First-principles data

EAM (force field) run on TiPtCuAu in I-4m2 (remark: doubtful: it relaxed to a cell whose proportions differ from the given one's by over 8%) finished: bulk modulus K = 164 GPa
r2SCAN+rVV10 run on TaRhCuPt3 in #160 finished: electronic density of states near the Fermi level (within about 0.4 eV) = 0.726 states/eV per atom
optB88-vdW run on Ba2ZrNbO6 in Pmma, 2 + 2 superlattice finished: electronic density of states near the Fermi level (within about 0.4 eV) = 0.166 states/eV per atom
PBEsol+U run on In2NbVO8 in Amm2, 1 + 1 superlattice (remark: doubtful) finished: hole effective mass (harmonic mean over directions) = 1.769 m₀
SevenNet-l3i5 (machine-learned potential) run on MoNi3 in #221 finished: bulk modulus K = 255 GPa
r²SCAN run on TaWCo8Cu2 in #115, 1 + 1 superlattice (remark: doubtful: a missing or small moment may come from starting with too little spin, or none) finished: density = 11.73 g/cm3, mean nearest-neighbour distance = 2.398 Å, a-axis lattice constant = 4.586 Å, c-axis length = 6.482 Å, average bond length from Ta to its 16 closest atoms = 2.730 Å, average bond length from W to its 16 closest atoms = 2.709 Å
r²SCAN run on IrSnPb in #129, 1 + 1 superlattice finished: reflectance (589 nm) = 58.71 %, refractive index at 589 nm = 2.906, imaginary refractive index (589 nm) = 3.591, refractive index at 193 nm = 1.332, imaginary refractive index (193 nm) = 2.272
HSE06 run on ZrTiMo2Mg2C2 in #156, 1 + 1 superlattice finished: electronic density of states near the Fermi level (within about 0.4 eV) = 0.535 states/eV per atom
GFN1-xTB (tight binding) run on ZrWSe4 in R3m, 1 + 1 superlattice (remark: doubtful: it relaxed to a cell whose proportions differ from the given one's by over 8%) finished: elastic stiffness constant C33 = 68.61 GPa, elastic stiffness constant C44 = 6.30 GPa, Poisson's ratio νH in the Hill approximation = 0.324
PET-MAD-S 1.6 (machine-learned potential) run on TaTi in #221, 1 + 1 superlattice finished: atomic volume = 17 Å³/atom
HSE06+BSE run on NbS2H, two-dimensional (2D) nanosheet finished: binding energy E_bind of the lowest momentum-direct exciton = 0.702 eV, lowest bright exciton energy = 3.009 eV
HSE06+D3(BJ) run on CuAuS2F2 in P2/c, 2 + 2 superlattice (remark: doubtful: it relaxed to a cell whose proportions differ from the given one's by over 8%) finished: atomic volume = 16 Å³/atom
r2SCAN+D3(BJ) run on InSb2Se, two-dimensional (2D) nanosheet, two layers, parallel, Sb over Sb finished: a-axis lattice constant = 4.078 Å, mean nearest-neighbour distance = 2.786 Å, out-of-plane distance between the outermost atoms = 13.06 Å, distance between the centres of the two layers = 7.831 Å
HSE06 run on Fe6ScAlN in #123, 2 + 2 superlattice finished: calculated electronic band gap = 0.0 eV
MS1 run on Pb2CdHgS3Se in #160, 1 + 1 superlattice (remark: doubtful: it includes the strain energy of another functional's geometry) finished: E_f = -0.3 eV atom⁻¹
r²SCAN run on Cu2C2N2SeS in #6, 1 + 1 superlattice finished: hole effective mass (harmonic mean over directions) = 0.613 m₀
PBEsol run on CrTi2HfC4 in #8 finished: density = 7.731 g/cm3, mean nearest-neighbour distance = 2.107 Å, a-axis lattice constant = 10.09 Å, lattice constant b = 3.062 Å, c-axis length = 5.280 Å, conventional unit cell angle β = 99.71 deg
HSE06 run on Mg2TaPt3 in #123 finished: electronic density of states near the Fermi level (within about 0.4 eV) = 0.335 states/eV per atom
mBJ run on stannic sulfide in #122 finished: calculated electronic band gap = 3.0 eV; vs observed: SnS2 (CdI2 type, berndtite, P-3m1): band gap 2.2 eV
TASK run on LaYAl2O6 in P4/mmm, 1 + 1 superlattice finished: E_onset (α = 10 μm⁻¹) = 5.867 eV, reflectance (589 nm) = 10.56 %, refractive index at 589 nm = 1.963, imaginary refractive index (589 nm) = 0.000, refractive index at 193 nm = 2.601, imaginary refractive index (193 nm) = 0.444
PBEsol run on tetragonal zirconium trialuminide finished: atomic volume = 17 Å³/atom; vs observed: volume 17.28 Å³/atom (diffraction)
HSE06 run on PtSnO in #29 finished: density = 11.40 g/cm3, mean nearest-neighbour distance = 2.099 Å, a-axis lattice constant = 5.765 Å, lattice constant b = 5.795 Å, c-axis length = 5.752 Å, mean Sn NN distance = 2.031 Å
HSE06 run on ZrTl3Cd3 in #160, 2 + 2 superlattice finished: atomic volume = 26 Å³/atom
PBEsol+DMFT run on LuCrO4 in #141 finished: largest local d moment surviving at long times in the paramagnet = 0.959 μB, max. instantaneous d moment = 1.819 μB, quasiparticle mass renormalisation = 2.037
HSE06 run on Y2CSe in #160 finished: E_f = -1.3 eV atom⁻¹
r2SCAN+D3(BJ) run on CdI2-type silicon(IV) sulfide finished: E_f = -0.7 eV atom⁻¹; vs observed: SiS2 (Ibam): formation enthalpy -250.6 kJ/mol, or -0.8658 eV/atom (298 K)
r²SCAN run on Co2PtGa3 in #123 finished: E_f = -0.3 eV atom⁻¹
r²SCAN run on Ti2Ta2GeSi in #99 finished: electronic density of states near the Fermi level (within about 0.4 eV) = 0.577 states/eV per atom
r²SCAN run on Y4CdPdAg2 in #123, 1 + 1 superlattice finished: E_f = -0.5 eV atom⁻¹
r²SCAN run on Hf2Zr2CuZnGa2 in #160, 4 + 4 superlattice finished: atomic volume = 18 Å³/atom
SG4 run on MgAsP in #24, 1 + 1 superlattice (remark: doubtful) finished: low-frequency dielectric constant = 15
PBEsol run on Sr2CeZrN4 in #10, 1 + 1 superlattice finished: atomic volume = 15 Å³/atom